[DFT (r2SCAN)] tetragonal MgSO4 (space group I-4, #82), uniaxially strained by -0.5% along [001] (remark: without LO-TO splitting): ω_max(Γ) = 1126 cm⁻¹; vs measured: unstrained MgSO4 (Pnma): highest zone-centre phonon 1256 cm⁻¹ (powder, Raman spectroscopy)
[r²SCAN+D3(BJ)] trigonal VTaCSe2 (space group P3m1, #156): cell parameter a = 3.224 angstrom, lattice parameter c = 8.870 angstrom, crystallographic density D_x = 8.355 g/cm^3, average nearest-neighbor distance ⟨d_NN⟩ = 2.310 angstrom
[SG4] tetragonal In2GeTe (space group I-42d, #122), ε_biax = -1.6% in the (001) plane: frequency of the lowest Γ-point optical mode (negative values denote imaginary frequencies) = 32.30 cm⁻¹
[optB88-vdW] ScAlRh2 (space group Immm): DOS within ~0.4 eV of E_F = 0.242 states/eV per atom